formula, space group, functional, remark, theoretical band gap [eV], measured
tetragonal AgHg₂GaTe₄, I4̄, r2SCAN+rVV10, -, 0.1, -
Sr2Bi2Te5, P-3m1, HSE06, without spin-orbit coupling, 1.0, -
LaMg2, P63/mmc, r2SCAN, -, 0.0, "LaMg2 (C15, Fd-3m): band gap = 0 eV (a metal, no gap)"
orthorhombic BaCdSe₂, Pnma, HSE06, -, 2.1, -
DyCoO3, Pnma, HSE06, 4f levels left out, 3.1, -
orthorhombic Sc₃BO₆, Pnma, HSE06, -, 6.1, -
tetradymite Bi₂Te₂S, -, r2SCAN+D4, -, 0.7, "band gap = 0.22 eV (polycrystal, from the Seebeck coefficient against temperature)"
triclinic Bi₃TaO₇, P1̄, an optimally tuned hybrid with spin-orbit coupling, -, 3.6, -
rhombohedral ZnInAsTe, R3m, an optimally tuned hybrid with spin-orbit coupling, -, 0.9, -
Li2PdSb, F-43m, r2SCAN+rVV10, -, 0.0, -
triclinic Ag₄TeSe₅, P1̄, HSE06, -, 0.5, -
trigonal CaMg₂N₂, P3̄m1, r2SCAN, -, 2.8, "band gap = 3.25 eV (powder, optical reflectance)"